DFT results

crystal & space group & case & experiment & method & remark & result \\
\hline
Mg₃ZnHgSTe₄ & Cm, monoclinic & - & - & DFT (PBEsol) & doubtful: the cell and its end members may not have kept one structure & mixing energy relative to Mg₃Zn₂STe₄ and Mg₃Hg₂STe₄ in the R3m structure -2.442 meV/atom \\
NiO (nickel oxide) & R-3m, rhombohedral & Ge substitutional on O (GeO), 1 in every 32 substituted & undoped NiO (R-3m): band gap = 4.0 eV (powder, O K-edge x-ray emission and absorption) & HSE06 hybrid DFT & doubtful & calculated largest gap near EF 1.591 eV; calculated highest occupied to lowest unoccupied eigenvalue gap 1.591 eV \\
B1 neodymium phosphide & - & (001) facet, t_film = 11.5 Å & - & r2SCAN meta-GGA & doubtful: the cell isn't fully relaxed & largest local magnetic moment (spin contribution) 3.052 Bohr magnetons \\
MgLaRhGe₂ & I-4m2, tetragonal & (100) facet, t_film = 12.5 Å & - & r2SCAN meta-GGA & - & work function 3.58 eV \\
CaNi₄Si₆ & I-42m, tetragonal & (001) facet, t_film = 8.4 Å & - & r2SCAN+rVV10 & - & work function 4.61 eV \\
NbNi2 & - & (001) film, about 11 Å thick (on the ordered crystal's own axes), with Ti for the outermost Nb & - & HSE06 hybrid DFT & - & work function 4.16 eV \\
BeCu2I4 & I-42m & (101) surface, 15.8 Å film & - & HSE06 hybrid DFT & - & calculated energy band gap 3.87 eV \\
HfZr2TiTe8 & P2/m & sheet, 2 layers & - & MVS & - & work function 5.15 eV \\